Computed values

Formula  Symmetry  Case  lab value  Functional  Remark  Calculated minimum direct band gap [eV]
LaAlO3  Imma  (001) plane strained biaxially by -2%  unstrained LaAlO3 (rhombohedral perovskite, R-3c): band gap 5.5 eV (single crystal, 300 K, VUV optical absorption)  PBE+D3  -  3.668
GeSb2SeTe3  -  2D slab  -  HSE06@PBE  -  0.797
Ge3SiO8  C2  -  -  DFT-LDA  -  3.480
MgCl2  Ibam  -  MgCl2 (R-3m): band gap 9.2 eV  HSE  -  6.359
SnSiO4  P2  -  -  HSE06@PBE  -  4.015
Cs3AgS  P63/mmc  -  -  r²SCAN  -  1.951
CdZnMn4O8  F222  -  -  LDA+U  -  1.618
cubic perovskite RbZnF3  Pm-3m  -  -  revPBE  -  5.436
CrO3  Ama2  (010) plane strained biaxially by +1.6%  unstrained CrO3 (Ama2): optical gap 2.0 eV (crystalline)  GW (G0W0 from PBEsol)  -  4.115
AlInGa2Zn2O8  Pm  -  -  GLLB-SC  -  3.491
Sc4GaAl3N8  Pm  -  -  GGA-PBE  -  0.653
rock-salt NaCl  Fm-3m  at 3 GPa  NaCl (NaCl structure, Fm-3m) at ambient pressure: band gap 8.6 eV  r²SCAN  -  6.450
CuTe2Br  P21/c  in the CuTe2I lattice  unstrained CuTe2Br (P21/c): optical gap 1.2 eV (single crystal, 298 K, spectral reflectance)  HSEsol  -  1.462
GeSi2O6  C2  +2% uniaxial strain along [001], other dimensions held  -  GGA-PBE  -  5.045
B2NP  Cmm2  at 2 GPa  -  PBE+D3(BJ)  -  0.739
ferroelectric LiTaO3  R3c  (0001) plane strained biaxially by +2.4%  unstrained LiTaO3 (R3c): smallest direct gap 4.9 eV (298 K)  GGA-PBEsol  -  3.730
RuO4  C2/c  -1.6% uniaxial strain along [001]  -  HSE06@PBE  -  3.745
SnS  Pnma  uniaxially strained by +2% along [001]  unstrained SnS (orthorhombic, Pnma): smallest direct gap 1.3 eV  GW (G0W0 from PBE)  -  1.112
beta-SnF2  -  uniaxially strained by -1% along [100]  -  HSE06@PBE  -  4.872
HfWO5  I4mm  at 2.5 GPa  -  HSE06@PBE  -  3.310
Os2Ge3  P-4c2  -  -  DFT-LDA  -  0.834
gray Se  -  -  smallest direct gap 1.95 eV (at an unstated temperature)  DFT-LDA  -  0.920
In2PAs  R3m  -  -  PBE0  -  1.214
CdHgSTe  P3m1  -1.5% biaxial strain in the (0001) plane, other dimensions held  -  PBE0  doubtful: the run may have ended in a false, metastable or unconverged electronic or spin state  0.682